Computed values

Formula & Symmetry & System & Method & Remark & Conduction band minimum below the vacuum level [eV] & expt. \\
\hline
ZrO2 & - & (100) film, about 9 Å thick & DFT-PBE & - & 2.20 & - \\
rock-salt AgCl & Fm-3m & (001) surface, 16.3 Å film & DFT-r2SCAN & - & 4.17 & AgCl (Fm-3m): electron affinity = 3 eV \\
trigonal In$_2$SSe & No. 156 & two-dimensional crystal, 1 ML & DFT-PBE & doubtful & 4.52 & - \\
SrHBr & P4/nmm & (100) surface, 8.4 Å film & DFT-r2SCAN & - & 1.19 & - \\
PbS (lead sulfide) & - & (110) thin film, thickness of about 8 Å, with substitution of the outermost Pb by Zn & DFT (LDA) & - & 5.43 & - \\
GaSb$_3$Se$_4$Te$_2$ & - & two-dimensional crystal & DFT (LDA) & doubtful & 4.95 & - \\
GaAlN2 & R3m & (11-20) surface, 6.3 Å film & WC & - & 3.84 & - \\
tetragonal ClH$_4$Rb$_5$ & No. 139 & (001) surface, film thickness 6.2 Å & HSE06@PBE & - & 0.67 & - \\
rhombohedral Al$_2$PSb & No. 160 & (11$\bar{2}$0) surface, film thickness 8.3 Å & DFT-r2SCAN & - & 4.14 & - \\
HfSSe & C2/m & sheet, 3 layers & HSE06@PBE & - & 4.88 & - \\
zinc-blende AlP & No. 216 & (110) surface, film thickness 7.8 Å & TPSS & - & 4.30 & - \\
fluorite CdF$_2$ & - & (111) surface, film thickness 9.3 Å & DFT-PBEsol & - & 5.13 & CdF2 (fluorite, Fm-3m): electron affinity = 4 eV (single crystal, photoemission yield) \\
rhombohedral As$_3$Ga$_2$In$_3$P$_2$ & No. 160 & (11$\bar{2}$0) surface, film thickness 4.1 Å & DFT-HSE06 & - & 3.39 & - \\
wurtzite CSi & - & (10$\bar{1}$0) surface, hydrogen-terminated film, 10.7 Å thick & DFT-HSE06 & - & 1.84 & - \\
InAlN2 & P3m1 & (11-20) surface, 8.3 Å film & DFT-PBEsol & - & 4.35 & - \\
GaP (gallium phosphide) & - & (110) thin film, slab thickness of about 10 Å & r2SCAN+D3(BJ) & - & 4.37 & - \\
alpha-GeSe & - & two-dimensional crystal, 4-layer-thick film & HSE06@PBE & - & 3.52 & GeSe (Pnma): electron affinity = 4.27 eV (ionisation energy less the band gap) \\
orthorhombic Pb$_2$O$_3$ (lead oxide) & No. 63 & (010) surface, film thickness 5.5 Å & vdW-DF2 & - & 3.94 & - \\
rhombohedral GeS & No. 160 & (11$\bar{2}$0) surface, film thickness 16.9 Å & DFT-PBEsol & - & 4.10 & GeS (Pnma): electron affinity = 4.11 eV (photoemission ionisation energy minus band gap) \\
CuI & P4/nmm & sheet, 1 layer & r2SCAN+D3(BJ) & - & 2.26 & CuI (F-43m): electron affinity = 3 eV \\
rh-In$_2$O$_3$ & - & (0001) surface, film thickness 7.4 Å & HSE06@PBE & - & 4.67 & In2O3 (Ia-3): electron affinity = 4.5 eV \\
cubic K$_2$Te (potassium telluride) & No. 225 & (111) surface, film thickness 4.8 Å & rSCAN & - & 1.26 & - \\
orthorhombic CuO$_2$Sr & - & (001) surface, film thickness 8.0 Å & DFT-PBE & - & 3.34 & - \\
orthorhombic AsBGa$_2$Sb$_2$ & No. 44 & (100) surface, film thickness 7.9 Å & DFT (LDA) & - & 4.48 & - \\